Calculated properties

Formula, Symmetry, Case, Method, Remark, Result, measured
I, Fmmm, at 2 GPa, vdW-DF-C09, -, average volume per atom 35.1 Å3/atom, "I (Cmce) at ambient pressure: volume = 41.15 Å³/atom (100 K, diffraction)"
Ba3 Hf1 O9 Zr2, Cmmm, -, revPBE, doubtful: it includes the strain energy of another functional's geometry, enthalpy of formation -3.12 eV/atom, -
As1 Ga3 In4 P6, Cm, -, PET-OMat-S (machine-learned potential), -, bulk modulus B 63 GPa, -
InAlO3, R32, -, GW (G0W0@PBE), -, computed band gap 4.29 eV, -
Al1 As3 Ga2, I-4m2, -, GGA-PBE, -, VRH shear modulus G 40.37 GPa; Young's modulus E in the Hill approximation 99.76 GPa; C11 123.8 GPa; C12 21.03 GPa; C13 43.91 GPa, -
C1 Mo5 N7 Ti3, Cm, +3.6% isotropic strain within the (010) plane, GGA-PBE, -, "N(E) within ~0.4 eV of EF 0.393 states/eV per atom; strain-induced change in total energy 51.16 meV per atom; average in-plane normal stress (+ tensile, − compressive) 22.03 GPa", -
ordered PbS0.5Se0.5, P2/m, +1% isotropic strain within the (010) plane, GGA-PBEsol, -, largest Se–ligand distance in the first coordination shell 3.070 Å; (010) out-of-plane strain -0.741 %, -
Cr5 Fe7 Y1, Imm2, -, GGA-PBEsol, -, magnetization M 0.52 μ_B/atom, -
Mo3 Pt2 Ru1 Si3, P3m1, -, LAK, -, N(E) within ~0.2 eV of EF 0.277 states/eV per atom, -
O4 Si1 Zr1, F-43m, at 1.5 GPa, GGA-PBEsol, -, density ρ 2.211 g/cm³; average nearest-neighbor distance 1.670 Å, O4 Si1 Zr1 (phase not stated) at ambient pressure: density = 4.7 g/cm³
half-Heusler ZrCoSb, -, -, GGA-PBEsol, without LO-TO splitting, ω_max(Γ) 238 1/cm, -
ordered MoTe1.75S0.25, Cm, +3% isotropic strain within the (001) plane, rev-vdW-DF2, -, computed direct band gap 0.760 eV, -
ordered Sn1.5Ge1.5N4, Imm2, -, GGA-PBE, doubtful: it includes the strain energy of another functional's geometry, enthalpy of formation 0.24 eV/atom, -
GdFe6Ge5Si, Cmcm, -, PBE+U, -, largest local magnetic moment (spin contribution) 6.950 μ_B, -
La1 N1 O2 Ti1, Pmma, -, mBJ, -, mh* (harmonic average over directions) 0.641 m0, -
ordered PbS0.75Te0.25, Cm, "P1-ordered, unlike-pair fraction 46%", LDA, doubtful: it includes the strain energy of another functional's geometry, total energy with respect to the C2/m-ordered phase 20.36 meV per atom, -
Hf3VSi8, C222, -, r²SCAN, -, computed band gap 0.00 eV, -
FeCo, Imma, -, GGA-PBE, -, enthalpy of formation -0.04 eV/atom, -
RbPb2PBr2, P-6m2, -, RPBE, -, electron effective mass 0.21 m0, -
LaPrCl6, P-6, +2.4% biaxial strain in the (0001) plane, GGA-PBEsol, -, magnetization M 0.25 μ_B/atom, -
In1 N4 Sc2 Y1, P2/m, [001] axis strained uniaxially by -1%, GGA-PBEsol, -, electron effective mass 0.28 m0, -
ordered K1.5Li1.5Bi, P-6m2, -, GGA-PBEsol, doubtful: the gap is so narrow that the bands may be inverted, mh* (harmonic average over directions) 0.173 m0, -
MgZn2-type HfAl2, -, +1% isotropic strain within the (0001) plane, SCAN, "doubtful: the average over energy may be far from the value at the Fermi level itself, and can even change the other way", N(E) within ~0.4 eV of EF 0.341 states/eV per atom, -
NaSb2NbO6, P4mm, -, GGA-PBE, -, electron effective mass 0.59 m0, -